Simulation summary

r²SCAN predicts that the (1 1 0) CsPbI3 surface (Cmcm) (thickness t = 9.0 Å) has an E_vac − E_VBM of 5.86 eV. In experiments on CsPbI3 (orthorhombic perovskite, Pnma), the ionisation energy is 6.25 eV (film, UPS with fitted band onset).
GGA-PBEsol predicts that the (100) surface of CuIrS2 (P2/m) (11.8 Å film) has an E_vac − E_VBM of 4.06 eV.
WC predicts that the (1 1 0) NaPSe3 surface (C2/m) (thickness t = 12.0 Å) has an E_vac − E_VBM of 5.52 eV.
SG4 gives the (0 1 0) CsPbAs surface (R3m) (thickness t = 6.5 Å) an E_vac − E_VBM of 2.91 eV.
GGA-PBEsol gives the (1 0 0) RaI4 surface (P-1) (thickness t = 5.8 Å) an E_vac − E_VBM of 6.24 eV.
TASK predicts that the (1 1 0) zinc-blende BePo surface (thickness t = 8.2 Å) has an E_vac − E_VBM of 5.02 eV.
LDA gives the (101) surface of Rb2TeCl6 (I4/m) (5.9 Å film) an E_vac − E_VBM of 6.47 eV.
GGA-PBEsol predicts that the (0 1 0) CaCuBi surface (Pnma) (thickness t = 6.9 Å) has an E_vac − E_VBM of 3.83 eV.
revTPSS gives a (110) film of AgBr (about 14 Å thick) an E_vac − E_VBM of 5.30 eV.
LDA gives the (1 0 0) Cs2NiH4 surface (I4/mmm) (thickness t = 9.1 Å) an E_vac − E_VBM of 2.88 eV.
r2SCAN+D3(BJ) gives a sheet of HfZr3Se8 (R-3m) (3 layers) an E_vac − E_VBM of 5.92 eV.
HSE predicts that the (1 0 1) Ruddlesden-Popper Sr3Fe2O6 surface (thickness t = 7.5 Å) (remark: not the ground state; doubtful: this k-mesh is coarse for a metal) has an E_vac − E_VBM of 4.63 eV.